Simulation summary

When GaVSi2 (space group R3m, no. 160) is calculated with DFT-LDA, the formation energy is 0.16 eV per atom.
When TaTi3Si2Ge2 (space group Pmmm, no. 47) (+4.5% uniaxial strain along [010], other dimensions held) is calculated with GGA-PBE, the density of states within about 0.2 eV of the Fermi level is 0.650 states/eV per atom, the energy relative to the unstrained cell is 14.64 meV/atom and the uniaxial stress, positive in tension is 6.538 GPa.
We ran HSE06@PBE on LaLuO3 (space group P3m1, no. 156) (+2% biaxial strain in the (0001) plane, other dimensions held) and found that its calculated band gap is 5.90 eV. Experimentally, unstrained LaLuO3 (perovskite, Pnma) has an optical gap of 5.6 eV.
We ran PET-MAD-S 1.6 (machine-learned potential) on Na2MoO4 (space group Fd-3m, no. 227) (+1.5% biaxial strain in the (111) plane) and found that its volume is 13.5 Å³ per atom. In the lab, unstrained Na2MoO4 (Fd-3m) shows a volume of 13.50 Å³/atom (298 K, diffraction).
When Hf2TiSe6 (space group P-3m1, no. 164) (+1.6% biaxial strain in the (11-20) plane) is calculated with DFT-LDA (remark: doubtful), the density of states within about 0.2 eV of the Fermi level is 0.163 states/eV per atom.
We ran GGA-PBE on BiSc6AlN8 (space group Pmm2, no. 25) and found that its density of states within about 0.4 eV of the Fermi level is 0.076 states/eV per atom.
We ran GGA-PBEsol on Cu2CdSnO4 (space group P-3m1) (at 16 GPa) (remark: doubtful) and found that its density of states within about 0.2 eV of the Fermi level is 0.384 states/eV per atom.
When RbYOTe (space group Pmm2, no. 25) (-2.25% biaxial strain in the (001) plane, other dimensions held) is calculated with PET-OMat-S+D3(BJ) (machine-learned potential) (remark: without LO-TO splitting), the highest zone-center phonon frequency is 416 cm⁻¹.
When Al4AsP3 (space group P-43m, no. 215) is calculated with GFN1-xTB (tight binding), the bulk modulus is 70 GPa.
When AgPb4O4Cl (space group P4/n, no. 85) (-2.25% biaxial strain in the (001) plane) is calculated with rev-vdW-DF2, the lattice constant a is 8.067 Å, the lattice constant c is 6.368 Å, the density is 8.303 g/cm³, the mean distance to the nearest neighbour is 2.288 Å, the shortest distance from Pb to its first shell of neighbours is 2.231 Å and the longest distance from Pb to its first shell of neighbours is 2.291 Å. Experiment gives unstrained AgPb4O4Cl (P4/n) a = 8.197, c = 6.257 Å (diffraction).
When Co4InTl (space group P-6m2, no. 187) is calculated with DFT-LDA, the net magnetic moment is 0.62 μB per atom.
We ran GGA-PBE on Co2Ni11In9 (space group C2/m) and found that its net magnetic moment is 0.00 μB per atom.
When In5P4As (space group Imm2, no. 44) is calculated with PBE0@PBE, the calculated smallest direct gap is 1.401 eV.
When Al4Se3S (space group P3m1, no. 156) is calculated with PBE+D3(BJ) (remark: doubtful), the volume is 23.7 Å³ per atom.
When Ge4S3Se5 (space group C2, no. 5) (+1% biaxial strain in the (001) plane) is calculated with r²SCAN, the calculated band gap is 2.13 eV.
We ran PET-OMat-S (machine-learned potential) on Hg4CBr4 (space group I4/mmm, no. 139) and found that its formation energy is 0.26 eV per atom.